DFT results

| Formula | Symmetry | Case | Theory | Remark | Volume per atom [Å^3/atom] | measured |
|---|---|---|---|---|---|---|
| SrMg2Ti2O7 | P1 | Cm chemical order, 67% hetero-pairs | DFT (PBEsol) | doubtful: it relaxed to a cell whose proportions differ from the given one's by over 8% | 11 | - |
| InGa4AlN6 | P3 | - | PET-OMAD-S (machine-learned potential) | - | 12 | - |
| 2H-niobium disulfide | - | - | GFN1-xTB (tight binding) | doubtful: it relaxed to a cell whose proportions differ from the given one's by over 8% | 16 | - |
| Si7C | Pm | +1% biaxial strain in the (100) plane | DFT (PBEsol) | - | 17 | - |
| MgS | Cmcm | - | DFT-LDA | - | 19 | MgS (Fm-3m): volume 17.61 Å³/atom (diffraction) |
| Sc2BiSe | Pmmn | - | HSE06 hybrid DFT | - | 23 | - |
| Ti3VO8 | C222 | -0.75% equibiaxial strain in (100) | r2SCAN meta-GGA | - | 11 | - |
| Zr2SiC | P63/mmc | - | HSE06 hybrid DFT | - | 16 | - |
| SrSi4O9 | C2 | - | DFT (PBEsol) | - | 11 | - |
| CsHgAs3O6 | R3 | - | r2SCAN meta-GGA | - | 20 | - |
| Ag5Sn3 | C2/m | - | r2SCAN meta-GGA | - | 21 | - |
| WZr2S4Se2 | P-6m2 | - | rev-vdW-DF2 | - | 22 | - |
| LaMn2SiN | Cmcm | - | DFT (PBEsol) | - | 14 | - |
| ZrTeSe4 | C2/m | -3% equibiaxial strain in (100) | DFT-LDA | - | 25 | - |
| C10H6O6 | C2/c | - | SevenNet-l3i5+D3(BJ) (machine-learned potential) | - | 10 | volume 10.47 Å³/atom (296 K, diffraction) |
| Y2SeO6 | I-42m | -2% equibiaxial strain in (110) | r2SCAN meta-GGA | - | 13 | - |
| HfTe3 | P4/nmm | - | r2SCAN meta-GGA | - | 29 | - |
| MnCo4Te6 | R-3 | -1% equibiaxial strain in (0001) | HSE06 hybrid DFT | not the ground state; doubtful | 21 | - |
| Li3Ag2Cu | Amm2 | -2% biaxial strain in the (001) plane | r2SCAN meta-GGA | - | 15 | - |
| Hf5Ga2C3 | R-3m | -0.8% equibiaxial strain in (10-10) | DFT (PBEsol) | - | 15 | - |
| Mg4Se2STe | I-42m | - | PET-OMat-S (machine-learned potential) | - | 28 | - |
| C18H12N4 | P-1 | - | HSE06+D3 | - | 11 | volume 11.19 Å³/atom (295 K, diffraction) |
| CsVN2 | Fd-3m | uniaxial strain ∥ [110]: +0.5% | HSE06 hybrid DFT | - | 18 | - |
| Pt5Ni7 | Cm | - | DFT (PBEsol) | - | 12 | - |
| Al7PSb6 | I-4m2 | uniaxial strain ∥ [100]: +1.5% | HSE06 hybrid DFT | - | 28 | - |
| RhPdP | P4/nmm | - | DFT-LDA | - | 14 | - |
| TaVMoGa4 | I-4m2 | - | PET-OMAD-S (machine-learned potential) | - | 15 | - |
| HoY2O4I | P4/mmm | - | DFT (PBEsol) | - | 17 | - |
| LiAgIn2Se4 | I-4 | +1% equibiaxial strain in (100) | DFT (PBEsol) | - | 27 | - |
| Cs4K2SbP | P-6m2 | uniaxial strain ∥ [0001]: -1% | r2SCAN meta-GGA | - | 46 | - |
| K2ZrTaN6 | P4/mmm | P4/mmm chemical order, 67% hetero-pairs | DFT (PBEsol) | - | 15 | - |
| Zr2MoAg | P4/mmm | - | MACE-MPA-0 (machine-learned potential) | - | 20 | - |